Simulation summary

Q: What does r2SCAN+rVV10 give for LiLaOTe (P4/nmm, #129)?
A: The volume is 21 Å³ per atom.

Q: What does r2SCAN+rVV10 give for Ba3BeO4 (R-3c, #167)?
A: The volume is 17 Å³ per atom.

Task: estimate the HSE06+D3 result for ScSiTe3 (R-3, #148).
Answer: volume 28 Å³ per atom

Q: What does r2SCAN+rVV10 give for As2Se3 (P21/m, #11)?
A: The volume is 24 Å³ per atom.
In the lab, As2Se3 (P21/c) shows a volume of 25.93 Å³/atom (diffraction).

Q: What does r2SCAN+rVV10 give for CsZr6Si6Te4Se2I (Cmcm)?
A: The volume is 24 Å³ per atom.

Task: estimate the r2SCAN result for Hf2TaPbB4 (Immm, #71).
Answer: volume 13 Å³ per atom

Q: What does r2SCAN+rVV10 give for Cs2TlBiSe3 (P213, #198)?
A: The volume is 37 Å³ per atom.

Task: estimate the r2SCANh result for Zn16ReP7N24 (P1, #1) (spin-restricted).
Answer: volume 11 Å³ per atom